[SevenNet-0+D3(BJ) (machine-learned potential)] gallium monosulfide (GaS) in R3̄m, No. 166, 2D sheet, 2 layers: cleaving energy = 0.3 J m-2
[PET-OMat-S+D3(BJ) (machine-learned potential)] ordered GaTe₀.₅Se₀.₅ in R3m, No. 160, 2D sheet, 3 layers: cleaving energy = 0.3 J m-2
[MACE-MPA-0 (machine-learned potential)] BeNi in P4/mmm, No. 123, Be_{Ni}⁰, under -0.8% of biaxial strain in the (001) plane, 32-atom cell, Be-rich: energy of formation = 0.0 eV
[LDA] ZrMoN2 in P-6m2, (11-20) surface, 7.4 Å film: work function Φ = 3.6 eV
[GGA-PBEsol] MgZnO2 in P3m1, neutral Mg-on-Zn antisite, 36-atom cell: average outward relaxation of the first-neighbor shell around the defect = -0.010 Å, maximum change in position of a host atom = 0.033 Å
[GGA-PBE] TaSi₃C₄ in P3m1, No. 156: density of states N(E) averaged over approximately E_F ± 0.4 eV = 0.279 states/eV per atom
[SevenNet-l3i5 (machine-learned potential)] Lu3InAl4O12 in R3: polycrystalline shear modulus in the Voigt-Reuss-Hill approximation = 92.36 GPa, VRH Young's modulus = 231.0 GPa, highest Gamma-point phonon wavenumber of the calculated cell = 715.9 cm^-1, ΔH_mix relative to LuAlO₃ (R3c) and InAlO₃ (R3c) = 3.872 meV atom⁻¹, ν_VRH = 0.251, longitudinal acoustic velocity (polycrystalline average) = 6.077 km s⁻¹
[HSE] ordered MoS₀.₅Se₁.₅ in P3m1, No. 156, Sb_{Se} (site 2 of 3), 1 in 12: computed maximum gap around the Fermi energy = 0.628 eV, computed HOMO-LUMO energy gap ΔE_HL = 0.000 eV
[AM05] Al₃PAs₂ in P3m1, No. 156, V_{P}⁰, 24-atom cell (remark: doubtful: the moment doesn't fit the electron count, so bands are partly filled on this k-mesh): M_tot per cell = 0.776 μ_B, highest spin magnetic moment among all atomic sites = 0.041 μ_B
[GGA-PBEsol] FeB-type titanium monosilicide(001), 14.9 Å film: density of states N(E) averaged over approximately E_F ± 0.2 eV = 0.687 states/eV per atom
[LDA] ordered Cd₀.₅Hg₀.₅S₀.₅Se₀.₅ in R3m, No. 160: average volume per atom = 26 Å³ per atom
[SevenNet-0 (machine-learned potential)] Sc3Al2N5 in C2/m: average volume per atom = 10 Å³ per atom
[PET-OMAD-S (machine-learned potential)] BiSb₃Se₆, 2D sheet: E_f = -0.3 eV/atom
[rSCAN] Al₃AsSb₂(010) in Imm2, No. 44, 12.7 Å film: ionisation energy = 5.2 eV
[PBE0@PBE] ordered In₀.₅Ga₀.₅Se in R3m, No. 160, 2D sheet, 1 layer (remark: doubtful): ionisation energy = 6.7 eV
[PET-OMat-S (machine-learned potential)] Al5P2As3 in Imm2: compression modulus = 73 GPa
[GGA-PBEsol] LiTiO₂, slab model of the (001) surface, about 8 Å thick, with In for the outermost Ti: avg. NN distance r_NN = 1.978 Å, height difference Δz between the highest and lowest atoms = 8.255 Å, nearest-neighbor distance between a substituted site and the rest of the film = 2.041 Å
[GGA-PBEsol] HgTe in F-43m, (110) surface, 4.6 Å film: avg. NN distance r_NN = 2.743 Å, film thickness t from the outermost nuclear positions = 2.815 Å, shortest interatomic distance = 2.743 Å
[PBE+D3(BJ)] ordered Hf₀.₇₅Ti₀.₂₅Se₂ in C2/m, No. 12, 2D sheet, 1 layer: E_f = -1.1 eV/atom
[GGA-PBE] HfGeSi₄N₈ in Pm, No. 6: average electron effective mass = 0.89 mₑ
[PW91] ordered Mg₀.₅Zn₀.₅Te₀.₅Se₀.₅ in R3m, No. 160 (remark: doubtful: it includes the strain energy of another functional's geometry): ΔH_mix relative to MgZnSe₂ (R3m) and MgZnTe₂ (R3m) = 73.67 meV atom⁻¹
[LDA] AlNbTe₄ in P2/m, No. 10 (remark: doubtful: it includes the strain energy of another functional's geometry): E_f = -0.3 eV/atom
[GGA-PBEsol] ordered Ge₂.₅Si₀.₅N₄ in Pm, No. 6, V_{N}⁰ (site 6 of 8), 28-atom cell (remark: doubtful): M_tot per cell = 0.112 μ_B, highest spin magnetic moment among all atomic sites = 0.007 μ_B
[optB88-vdW] Ga₂AlAs₃ in P1, No. 1, Ge_{Al} (site 1 of 2), 1 in 4: computed HOMO-LUMO energy gap ΔE_HL = 0.000 eV
[r²SCAN] ScInO₃ in R3̄, No. 148: a-axis length = 5.432 Å, cell parameter along the c axis = 14.44 Å
[SevenNet-0+D3(BJ) (machine-learned potential)] germanium disulphide (GeS₂) in Ibam, No. 72, Hᵢ⁰, under -2.4% of biaxial strain in the (001) plane, 36-atom cell, Ge-rich: energy of formation = 0.0 eV
[GGA-PBE] Co₄Pd(010) in Immm, No. 71, 7.1 Å film: work function Φ = 4.6 eV
[MACE-MPA-0 (machine-learned potential)] Cu₂PdSn in P2₁/m, No. 11: compression modulus = 114 GPa
[GGA-PBE] thenardite (disodium sulfate): average volume per atom = 13 Å³ per atom; vs experimental value: volume 12.67 Å³/atom (diffraction)
[r2SCAN+D4] ordered InTe₀.₂₅Se₀.₂₅S₀.₅ in P3m1, No. 156, Sb_{S} (site 2 of 2), 1 in 8 (remark: doubtful: the moment doesn't fit the electron count, so bands are partly filled on this k-mesh): M_tot per cell = 0.777 μ_B, highest spin magnetic moment among all atomic sites = 0.114 μ_B
[PET-MAD-S 1.6 (machine-learned potential)] PdPtTe₂Se₂ in P3m1, No. 156, V_{Se}⁰ (next to 3 Pt), 24-atom cell, from the pure elements: energy of formation = 1.8 eV
[LDA] beta-Ge3N4 in P63/m, (0001) surface, 6.2 Å film: EA = 5.3 eV